PrZn3P3 (P63/mmc): theory against experiment

Lattice constant c: calculated: PBEsol 19.52 Å | measured: 19.979 Å (single crystal, single-crystal X-ray diffraction); 19.942 Å (diffraction)
Lattice constant a: calculated: PBEsol 3.979 Å | measured: 4.038 Å (diffraction); 4.04 Å (single crystal, single-crystal X-ray diffraction)
Volume: calculated: r2SCAN 20.22 Å³/atom; PBE 20.54 Å³/atom | measured: 20.11 Å³/atom (diffraction)